Computed values

Task: estimate the DFT-LDA result for cubic SrSiCl6 (space group Fm-3m, cubic) (remark: doubtful).
Answer: hole mass (harmonic mean over directions) 1.899 m_e

Measurements on InTe (Fm-3m) find a volume of 29.22 Å³/atom (diffraction).
Task: estimate the MACE-MPA-0 (machine-learned potential) result for InTe (space group Fm-3m).
Answer: volume 31.2 Å³ per atom